Computed values

Ge7C in P3m1, #156 (ε_biax = +1.6% in the (0001) plane) was studied in GFN1-xTB (tight binding), where its calculated band gap equals 0.0 eV.
Within LAK, α-MgH2 is found to have a calculated band gap of 4.7 eV.
CrMn3O8 in C2/m, #12 (+1.6% [001] uniaxial strain) was studied in PBE, where its calculated band gap equals 0.0 eV.
cubic perovskite PbTiO3 was studied in GW (G₀W₀@PBE), where its calculated band gap equals 3.0 eV.
Within PBE+SOC, NaBi2 in Fd-3m, #227 is found to have a calculated band gap of 0.0 eV.
Within r2SCAN, Co4HfZrSi4 in C2/m (-2.4% biaxial strain in the (001) plane) is found to have a calculated band gap of 0.0 eV.
Within HSE03, Pb3ZrTi2O9 in Pmm2, #25 (+1.5% [100] uniaxial strain) is found to have a calculated band gap of 3.1 eV.
Within HSE06, a two-dimensional crystal of SbAsSe2Te is found to have a calculated band gap of 1.0 eV.
Within GW (G₀W₀@PBE), Ga2InP3 in P3m1, #156 (ε_biax = -0.75% in the (0001) plane) is found to have a calculated band gap of 1.7 eV.
Within PBE, TiCo2PtSi4 in Pm, #6 is found to have a calculated band gap of 0.0 eV.
Within PBE+D4, InBNAs in P-6m2, #187 is found to have a calculated band gap of 0.0 eV.
Within PBEsol, ZrMo2Cr in P2/m is found to have a calculated band gap of 0.0 eV.
CaMg2Sb2 in P-3m1, #164 was studied in revPBE, where its calculated band gap equals 0.9 eV.
Within PW91, Y2Sc3In2N7 in Imm2, #44 is found to have a calculated band gap of 1.0 eV.
Within revPBE, TiMoN2 in P-6m2 is found to have a calculated band gap of 0.0 eV.
Within GW (G₀W₀@PBE), WSTe in R3m is found to have a calculated band gap of 0.8 eV.
InAl3O6 in R3 (on the lattice of GaAl3O6) was studied in revPBE, where its calculated band gap equals 4.1 eV.
When HfZn2 (Fd-3m) is measured, the band gap is 0 eV (cubic Laves, MgCu2 type, a metal, no gap). C15 HfZn2 in Fd-3m, #227 was studied in vdW-DF-C09, where its calculated band gap equals 0.0 eV.
Within MS2, D022 TaGa3 (ε_biax = +1% in the (001) plane) is found to have a calculated band gap of 0.0 eV.
Within r2SCAN, Li2AgGe in R-3m, #166 (3 GPa) is found to have a calculated band gap of 0.0 eV.
In experiments on unstrained PbF2 (cubic, Fm-3m), the band gap is 5.0 eV. Within HSE06@PBE, PbF2 in Fm-3m (-2.4% biaxial strain in the (001) plane) is found to have a calculated band gap of 5.5 eV.
GeY3SbS7 in P3m1 (on the lattice of GeBi3SbS7) was studied in LDA, where its calculated band gap equals 1.0 eV.
Measurements on unstrained ScPb2NbO6 (alloy, Pm-3m) find a band gap of 3.2 eV (optical absorption edge). Within r2SCAN, ScPb2NbO6 in Amm2, #38 (ε_biax = -0.5% in the (001) plane) is found to have a calculated band gap of 3.1 eV.
ScInN2 in C2/m, #12 (ε_biax = -1% in the (001) plane) was studied in RPBE, where its calculated band gap equals 1.7 eV.